TASK gives CuLi₂NaO₂ [I4mm] ((001) in-plane biaxial strain of +3%) a calculated Eg^dir of 3.636 eV.
HSE06@PBE gives ordered WS₀.₅Se₁.₅ [Pmn2₁] (shear strain of +3.6% between the [100] and [010] directions) a calculated Eg^dir of 1.668 eV.
PBE predicts that a 2D sheet of ReVTe₄ has a calculated Eg^dir of 0.726 eV.
HSE06@PBE gives antifluorite rubidium selenide (1 GPa) a calculated Eg^dir of 3.137 eV.
HSE06@PBE predicts that ordered Mg₀.₅Zn₀.₅O [Pmn2₁] has a calculated Eg^dir of 3.520 eV. As measured, Mg0.5Zn0.5O (alloy, P63mc) has a band gap of 4.5 eV (film).
MS2 predicts that Al₃AsSb₂ [Imm2] ((001) biaxial strain, ε∥ = -3%, ε⊥ = 0) has a calculated Eg^dir of 1.373 eV.
PBE+D3(BJ) predicts that VInN₂Cl₂ [Cm] ((100) in-plane biaxial strain of -3%) has a calculated Eg^dir of 1.393 eV.
HSE06@PBE gives ilmenite-type calcium stannate (3 GPa) a calculated Eg^dir of 5.148 eV.
HSE06@PBE gives tungsten trioxide [Pm3̄m] a calculated Eg^dir of 3.204 eV. Measurements on WO3 (P21/c) find a smallest direct gap of 3.5 eV (direct optical gap, photoelectrochemical).
LDA predicts that HfSiC₂ [P6₃mc] has a calculated Eg^dir of 0.976 eV.
PBEsol gives a 2D sheet of MoSTe (-1% uniaxial strain along the shortest lattice vector) a calculated Eg^dir of 1.536 eV.
PBEsol gives ordered W₀.₅Mo₀.₅Se₂ [P6̄m2] a calculated Eg^dir of 1.257 eV. Measurements on W0.5Mo0.5Se2 (alloy, P63/mmc) find a smallest direct gap of 1.56 eV (optical absorption at room temperature).
r2SCAN predicts that AgLaO₂ [P6₃/mmc] (10 GPa) has a calculated Eg^dir of 3.400 eV.
r2SCAN predicts that ordered K₀.₅Na₀.₅BiO₃ [R3] (using the KNaNb₂O₆ cell parameters) has a calculated Eg^dir of 2.043 eV.
HSE06 predicts that CrMoO₆ [Amm2] ((001) in-plane biaxial strain of +1.5%) has a calculated Eg^dir of 3.348 eV.
GW (G₀W₀@LDA) gives rocksalt potassium chloride (3 GPa) a calculated Eg^dir of 8.476 eV. As measured, KCl (rock-salt, Fm-3m) at ambient pressure has a band gap of 8.5 eV (approximate).